First-principles data

crystal & symmetry & case & method & remark & highest zone-center phonon frequency [cm⁻¹] & observed \\
\hline
TiMoN & R3m & - & DFT (PBEsol) & without LO-TO splitting & 601 & - \\
Pb & I4$_1$/amd & - & DFT (PBEsol) & without LO-TO splitting & 89 & - \\
KLaS$_2$ & R$\bar{3}$m & (0001) biaxial strain, ε = +3% & DFT-LDA & without LO-TO splitting & 233 & - \\
NaPCO & R3m & - & DFT (PBEsol) & without LO-TO splitting & 1824 & - \\
B2 AuZn & - & - & r2SCAN meta-GGA & without LO-TO splitting & 136 & - \\
Ti2CuAl & P4/mmm & - & DFT (PBEsol) & without LO-TO splitting & 368 & - \\
ZrVWC2 & R3m & - & r2SCAN meta-GGA & without LO-TO splitting & 665 & - \\
zinc-blende InSb & - & - & PET-OMAD-S (machine-learned potential) & without LO-TO splitting & 175 & highest zone-centre phonon 179.5 cm⁻¹ (300 K, THz-TDS and far-FTIR reflectivity) \\
AgCuSn2 & P-3m1 & - & revPBE & without LO-TO splitting & 184 & - \\
zinc-blende AlP & F$\bar{4}$3m & +1% axial strain in the [001] direction & DFT (PBEsol) & without LO-TO splitting & 434 & unstrained AlP (F-43m): zone-centre TO phonon 13.2 THz, or 440.3 cm⁻¹ \\
TlGaSe$_2$ & I4/mcm & at the lattice parameters of TlInSe$_2$ & DFT (PBEsol) & without LO-TO splitting & 247 & - \\
W$_7$Ta & Pm$\bar{3}$ & - & GFN1-xTB (tight binding) & without LO-TO splitting & 401 & - \\
TaMo & Pm-3m & - & EAM (force field) & without LO-TO splitting & 174 & - \\
WGeC2 & P-4m2 & - & DFT (PBEsol) & without LO-TO splitting & 667 & - \\
ordered ZnS$_{0.5}$Se$_{0.5}$ & P3m1 & (0001) biaxial strain, ε = +0.8% & SevenNet-0 (machine-learned potential) & without LO-TO splitting & 259 & - \\
D022 TiAl$_3$ & - & - & PET-OMat-S (machine-learned potential) & without LO-TO splitting & 340 & - \\
HfMoN$_2$ & P$\bar{6}$m2 & - & r2SCAN meta-GGA & without LO-TO splitting & 481 & - \\
TiCuIrAl & F$\bar{4}$3m & - & DFT-LDA & without LO-TO splitting & 311 & - \\
Ru$_5$Pt & R32 & - & DFT (PBEsol) & without LO-TO splitting & 250 & - \\
NbTiMo & I4mm & - & r2SCAN meta-GGA & without LO-TO splitting & 238 & - \\
Ti$_2$MoRu & P4/mmm & - & PET-MAD-S 1.6 (machine-learned potential) & without LO-TO splitting & 323 & - \\
BaTiF$_6$ & R$\bar{3}$m & - & DFT (PBEsol) & without LO-TO splitting & 607 & - \\
ordered Ta$_{0.5}$Nb$_{0.5}$C & P$\bar{6}$m2 & - & PET-OMAD-S (machine-learned potential) & without LO-TO splitting & 656 & - \\
MgCNi$_3$ & Pm$\bar{3}$m & (001) biaxial strain, ε = -1% & DFT (PBEsol) & without LO-TO splitting & 640 & - \\